First-principles data

crystal & space group & system & functional & remark & E_form [eV atom⁻¹] & expt. \\
\hline
VSn₂S₃Se₃ & #8 & two-dimensional (2D) nanosheet, 1 layer & DFT-LDA & doubtful: it includes the strain energy of another functional's geometry & -0.44 & - \\
MnP-type RhGe & - & - & DFT (PBE) & doubtful: it includes the strain energy of another functional's geometry & -0.53 & formation enthalpy -110 kJ/mol (by direct synthesis calorimetry) \\
L10 PtZn & #123 & - & DFT (PBE) & - & -0.55 & - \\
GeSiO4 & C2221 & - & r2SCAN meta-GGA & - & -2.37 & - \\
Sr₂ZrRuO₆ & #87 & - & r2SCAN meta-GGA & - & -2.87 & - \\
Cu₂O & #224 & - & r2SCAN meta-GGA & doubtful & -0.51 & formation enthalpy -166.7 kJ/mol (cubic, 298 K) \\
ordered ZnSn₀.₅Ge₀.₅S₃ & #146 & - & DFT (PBE) & - & -0.33 & - \\
ordered Hf₂ZrAl₀.₇₅Ga₀.₂₅ & #42 & - & r2SCAN meta-GGA & - & -0.16 & - \\
PdNiAg2 & Pmmm & - & PET-OMat-S (machine-learned potential) & - & 0.12 & - \\
TiSi & #65 & - & r2SCAN meta-GGA & doubtful: it includes the strain energy of another functional's geometry & -0.53 & TiSi (Pnma): formation enthalpy -159 kJ/mol \\
Ba₄TiNbSn₂O₁₂ & #139 & - & RPBE & doubtful: it includes the strain energy of another functional's geometry & -2.43 & - \\
CaMnFeAs₂ & #119 & - & DFT-LDA & doubtful: it includes the strain energy of another functional's geometry & -0.54 & - \\